| crystal | space group | case | experimental value | functional | remark | result |
|---|---|---|---|---|---|---|
| TaAu2 | P6/mmm, hexagonal | - | - | r2SCAN meta-GGA | - | density 18.57 g/cm^3; average nearest-neighbor distance 2.705 Å; lattice constant a 4.644 Å; lattice constant c 2.753 Å; mean distance d_avg of the 14 nearest atoms from the Ta site 2.976 Å |
| CaLa2PtO | P4/mmm | - | - | HSEsol+SOC | - | calculated electronic band gap 0.00 eV |
| SrZnO2 (strontium zinc oxide) | P3_121, trigonal | - | - | rigid-ion Morse (force field) | - | bulk modulus B 86 GPa |
| MgAl2O4 | Cmcm | - | MgAl2O4 (cubic spinel, Fd-3m): highest zone-centre phonon 768 cm⁻¹ (single crystal, confocal Raman) | DFT (PBEsol) | without LO-TO splitting | highest Γ-point phonon frequency 786 cm⁻¹ |
| CdMg3Se3Te | R3m | - | - | r2SCAN meta-GGA | without LO-TO splitting | highest Γ-point phonon frequency 297 cm⁻¹ |
| Rb2CdThSe4 | P2/m, monoclinic | - | - | PET-OMat-S (machine-learned potential) | - | bulk modulus B 31 GPa |
| Y2TeSeH2 | P-6m2, hexagonal | - | - | DFT (PBEsol) | - | calculated electronic band gap 1.41 eV |
| CuAlGaS3Br | Cm | - | - | r2SCAN meta-GGA | - | lowest ω_opt(Γ) (< 0 if imaginary) 54.34 cm⁻¹; mean high-frequency relative permittivity 5.378; zero-frequency electronic refractive index (directional average) 2.319 |
| SnGe3 | R3m | +0.5% biaxial strain in the (0001) plane | - | HSE06 hybrid DFT | - | average DOS within approximately ±0.2 eV of the Fermi level 0.019 states/eV per atom |
| Ca2SCl2 | P-3m1, trigonal | - | - | rev-vdW-DF2 | - | calculated electronic band gap 3.57 eV |
| In2Al3P5 | I-4m2, tetragonal | - | - | DFT (PBEsol) | - | directionally averaged hole effective mass (harmonic mean) 0.272 m₀; Voigt–Reuss–Hill shear modulus 39.41 GPa; isotropic Young's modulus in the Voigt–Reuss–Hill (VRH) scheme 101.3 GPa; c11 140.3 GPa; c12 36.01 GPa |
| Zn3PtSn8 | Pm-3m | - | - | r2SCAN meta-GGA | - | volume 24.3 Å³/atom |
| Rb2AcYS4 | P2/m, monoclinic | - | - | DFT (PBEsol) | - | volume 29.2 Å³/atom |
| SnGeSi2O8 | Cmmm | - | - | DFT (PBEsol) | - | volume 9.3 Å³/atom |
| Ti2HfSb | P4/mmm, tetragonal | - | - | DFT-LDA | - | lowest ω_opt(Γ) (< 0 if imaginary) 118.6 cm⁻¹ |
| Mg2CdZnSe2S2 | Cm, monoclinic | - | - | r2SCAN+D3(BJ)-ATM | - | average electron effective mass 0.20 m₀ |
| InGa5P6 | R3, rhombohedral | - | - | MS-PBEl | - | directionally averaged hole effective mass (harmonic mean) 0.265 m₀ |
| BaSrI2Cl2 | R3m, rhombohedral | - | - | SevenNet-l3i5 (machine-learned potential) | - | volume 39.8 Å³/atom |
| La3HfSc2Ga6 | Cmmm, orthorhombic | - | - | r2SCAN meta-GGA | - | density 6.857 g/cm^3; average nearest-neighbor distance 2.973 Å; lattice constant a 5.030 Å; b-axis lattice constant 15.03 Å; lattice constant c 7.071 Å; mean Sc–neighbor distance (8 nearest neighbors) 2.899 Å |
| B3N2P | I-4m2 | - | - | GFN1-xTB (tight binding) | - | volume 7.8 Å³/atom |
| Sn5Ge2Si3 | Imm2, orthorhombic | biaxial ε∥ = -2.4%, (100) plane | - | WC | - | average DOS within approximately ±0.2 eV of the Fermi level 0.121 states/eV per atom |
| ZrZnAg2 | I-4m2, tetragonal | - | - | HSE06 hybrid DFT | doubtful: it includes the strain energy of another functional's geometry | E_f -0.08 eV atom⁻¹ |
| palmierite-type Ba3Nb2O8 | - | biaxial ε∥ = -2.4%, (0001) plane | unstrained Ba3Nb2O8 (R-3m): a = 6.048, c = 21.289 Å (diffraction) | r2SCAN meta-GGA | - | lattice constant a 5.916 Å; lattice constant c 21.72 Å; density 5.491 g/cm^3; average nearest-neighbor distance 2.031 Å; shortest bond length from Nb to its first coordination sphere 1.844 Å; distance from Nb to its farthest first-shell neighbor 1.845 Å |
| NaZr2AsTe2 | R-3m, rhombohedral | - | - | DFT-LDA | - | volume 23.9 Å³/atom |